DFT results

[r2SCAN+SOC] orthorhombic Cd3SSe2 [Imm2, #44]: V/N = 28 Å^3/atom
[r²SCAN] orthorhombic AgAlSTe [I212121, #24]: hole effective mass (harmonic mean over directions) = 0.540 m_0
[GGA-PBEsol] rhombohedral EuAg4Sb2 [R-3m, #166]: V/N = 21 Å^3/atom [expt.: volume = 22.72 Å³/atom (295 K, diffraction)]
[MACE-MPA-0 (machine-learned potential)] Zr4TiIn [P4/mmm]: V/N = 22 Å^3/atom
[AM05] rhombohedral KIBr2 [R-3m, #166] (remark: without LO-TO splitting): maximum zone-center phonon frequency (no LO-TO splitting) = 171 cm-1
[WC] cubic LiAu2Si [Fm-3m, #225]: C44 = 59.57 GPa, Poisson's ratio (Hill) = 0.363
[r²SCAN] tetragonal GaB2N2P [I-4m2, #119], same cell size and shape as AlB2N2P: avg. NN distance r_NN = 1.765 angstrom, average nearest-neighbor distance at the 4-coordinate Ga site = 1.901 angstrom
[PET-MAD-S 1.6 (machine-learned potential)] HfAlC2 [P4/mmm], +2.4% uniaxial strain along [001]: min. optical phonon freq. at Γ (imag. as negative) = 227.7 cm-1
[GGA-PBEsol] LaNi2In2B [P4/mmm]: C33 = 159.5 GPa, C44 = 74.71 GPa, Poisson's ratio (Hill) = 0.280, v_L (polycrystal) = 4.862 km/s, speed of sound (shear waves, polycrystal) = 2.688 km/s, Debye temperature derived from elastic moduli = 346.3 K
[GGA-PBEsol] Sc2Rh3In2 [R-3m]: computed energy gap = 0.0 eV
[DFT-LDA] orthorhombic Rb2ZnSe2 [Ibam, #72]: computed energy gap = 2.0 eV
[GGA-PBEsol] tetragonal In2Al3Sb5 [I-4m2, #119]: C13 = 37.67 GPa, C33 = 70.27 GPa, C44 = 32.24 GPa, Poisson's ratio (Hill) = 0.281, theoretical Vickers hardness (H_v, empirical model) = 3.812 GPa, v_L (polycrystal) = 4.123 km/s
[r²SCAN] monoclinic Pb6S5Se [C2/m, #12] (remark: doubtful): electron effective mass m* = 0.17 m_0
[DD-RSH-CAM+SOC] hexagonal BaI2 [P-62m, #189]: computed minimum direct energy gap = 4.421 eV
[HSE] orthorhombic SnGe5Si2 [Cmm2, #35]: computed minimum direct energy gap = 0.568 eV
[r²SCAN] rhombohedral Ni2Ge2STe3 [R3m, #160], same cell size and shape as Pb2Ge2STe3: min. optical phonon freq. at Γ (imag. as negative) = -80.22 cm-1
[PET-OMat-S (machine-learned potential)] hexagonal BaAs [P-62m, #189]: bulk modulus B_0 = 31 GPa
[r²SCAN] trigonal PtTeSe [P3m1, #156]: density = 9.354 g/cm³, avg. NN distance r_NN = 2.608 angstrom, a = 3.905 angstrom, length of lattice vector c = 5.399 angstrom, average nearest-neighbor distance at the 6-coordinate Pt site = 2.619 angstrom
[PET-OMat-S (machine-learned potential)] tetragonal Ni2CuTi [I4/mmm, #139]: heat of formation = -0.3 eV per atom
[PET-OMat-S (machine-learned potential)] tetragonal YTi2Rh3 [P4/mmm, #123], same cell size and shape as YHf2Rh3 (remark: without LO-TO splitting): maximum zone-center phonon frequency (no LO-TO splitting) = 241 cm-1
[r²SCAN] hexagonal AlInO3 [P63/mmc, #194]: min. optical phonon freq. at Γ (imag. as negative) = -164.7 cm-1
[r2SCAN+D3(BJ)] monoclinic InAl3AsSb3 [Cm, #8] (remark: doubtful): electron effective mass m* = 0.13 m_0
[GGA-PBEsol] monoclinic Cu2CdSnSe3Te [Cm, #8]: V/N = 25 Å^3/atom
[GGA-PBEsol] tetragonal TiZnIr2 [P4/mmm, #123]: electronic DOS in a window of about ±0.4 eV centered on the Fermi energy = 0.189 states/eV per atom, G_VRH = 91.53 GPa, VRH-averaged elastic modulus E = 244.8 GPa, highest Γ-point phonon frequency of the simulation cell = 264.3 cm-1, Poisson's ratio (Hill) = 0.337, v_L (polycrystal) = 5.008 km/s